Task: estimate the PET-MAD-S 1.6 (machine-learned potential) result for CuPb$_2$As$_3$ (Cc, no. 9) ((010) in-plane biaxial strain of +3%, no out-of-plane cell relaxation) (remark: without LO-TO splitting).
Answer: highest optical phonon frequency at Γ 211 cm-1

Task: estimate the DFT (PBEsol) result for CoPdSn$_4$ (P4/mmm, no. 123).
Answer: min. optical phonon freq. at Γ (imag. as negative) 74.47 cm-1

Task: estimate the HSE06 hybrid DFT result for MoNi2Al (P4/mmm) (remark: without LO-TO splitting).
Answer: highest optical phonon frequency at Γ 333 cm-1

Q: What does BLYP give for Cd8Se3Te5 (P3m1) (remark: doubtful: it includes the strain energy of another functional's geometry)?
A: The E$_f$ is -0.54 eV/atom.

Q: What does HSE06 hybrid DFT give for TaNbCu3Al3 (P4mm)?
A: The theoretical band-gap energy is 0.00 eV.

Q: What does HSE06 hybrid DFT give for PbCd$_3$Se$_3$Te (Pmm2, no. 25) (ε$_{biax}$ = +3% in the (010) plane)?
A: The theoretical smallest direct gap is 2.162 eV.

Task: estimate the SCAN+rVV10 result for CsCl-type MnRh (ε$_{biax}$ = +2.4% in the (110) plane).
Answer: N(E) within ~0.2 eV of E$_F$ 0.861 states/eV per atom, average Fermi velocity 3.899 10⁵ m/s, spin polarization near E$_F$ 66.27 %, largest single-site spin moment (m$_{max}$) 3.750 μ_B, E(ε) − E(0) 18.89 meV/atom and average in-plane normal stress (+ tensile, − compressive) 7.962 GPa
Measurements on unstrained MnRh (tetragonal CuAu (L1_0) type, P4/mmm) find an ordered moment of 2.3 μB (for Mn, 77 K, neutron diffraction).

Q: What does r2SCAN meta-GGA give for Au$_3$Cu (P6$_3$/mmc, no. 194)?
A: The basal-plane ρ$_e$-ph at 300 K is 6.048 μΩ cm, the phonon-limited resistivity along the c axis at 300 K is 3.255 μΩ cm, the electron-phonon coupling strength λ is 0.196 and the electron MFP at 300 K is 27.54 nm.
When Au3Cu (Fm-3m) is measured, the resistivity is 2.3 μΩ cm (298 K, disordered, phonon part only). When Au3Cu (disordered fcc (A1), Fm-3m) is measured, the resistivity is 2.3 μΩ cm (298 K, phonon part only, residual resistivity subtracted).

Task: estimate the vdW-DF3-opt2 result for CsAlSi (P6$_3$/mmc, no. 194) (remark: doubtful: the gap is so narrow that the bands may be crossed or inverted).
Answer: theoretical band-gap energy 0.06 eV

Q: What does SevenNet-l3i5+D3(BJ) (machine-learned potential) give for Bi$_4$SeS$_3$Te$_2$ (Pm, no. 6)?
A: The V/N is 28.7 A^3/atom.

Q: What does mBEEF give for Sn3S4Se2 (C2/m) (-4.5% uniaxial strain along [010])?
A: The theoretical band-gap energy is 0.84 eV.

Q: What does GFN1-xTB (tight binding) give for 3R-WS2 (R3m) (+2.4% uniaxial strain along [1-100]) (remark: doubtful: it relaxed to a cell whose proportions differ from the given one's by over 8%)?
A: The theoretical band-gap energy is 1.58 eV.
As measured, unstrained WS2 (3R, R3m) has an optical gap of 2.07 eV.

Q: What does HSE06 hybrid DFT give for Rb$_2$SnHg$_2$Te$_4$ (C2/m, no. 12)?
A: The average electron effective mass is 0.30 m0.

Task: estimate the r2SCAN+D3(BJ)-ATM result for Na$_3$ScP$_2$O$_8$ (C2/m, no. 12) (remark: doubtful).
Answer: average electron effective mass 3.04 m0

Task: estimate the r2SCAN+SOC result for GaGeP (P3m1, no. 156) (remark: doubtful).
Answer: average electron effective mass 0.17 m0

Task: estimate the r2SCAN meta-GGA result for AlIn$_3$P$_3$Sb (Pm, no. 6) (uniaxial strain ε = -1.2% along [100]).
Answer: theoretical smallest direct gap 0.677 eV

Q: What does r2SCAN+D3(BJ) give for Al$_2$TeSBr$_2$ (P$\bar{1}$, no. 2) (remark: doubtful)?
A: The average electron effective mass is 0.47 m0.

Task: estimate the DFT (PBEsol) result for LiLaSe2 (R-3m).
Answer: Debye temperature from elastic constants 231.5 K

Task: estimate the revTPSS result for BaAl$_2$S$_4$ (I422, no. 97).
Answer: average electron effective mass 0.65 m0

Q: What does r2SCAN+rVV10 give for ZnPb$_2$I$_6$ (C2/m, no. 12)?
A: The hole conductivity effective mass (directional harmonic mean) is 0.805 m0.

Q: What does OFR2 give for WAl$_3$ (P4/mmm, no. 123)?
A: The V/N is 15.4 A^3/atom.

Task: estimate the rMS-RPBEl result for Mg4AlSn (P4/mmm).
Answer: N(E) within ~0.2 eV of E$_F$ 0.348 states/eV per atom

Q: What does r2SCAN meta-GGA give for Ta$_2$TiRh$_9$ (P$\bar{3}$m1, no. 164)?
A: The theoretical band-gap energy is 0.00 eV.

Q: What does PET-MAD-S 1.6 (machine-learned potential) give for SrO$_2$ (Immm, no. 71)?
A: The V/N is 15.2 A^3/atom.
As measured, SrO2 (I4/mmm) has a volume of 13.76 Å³/atom (diffraction).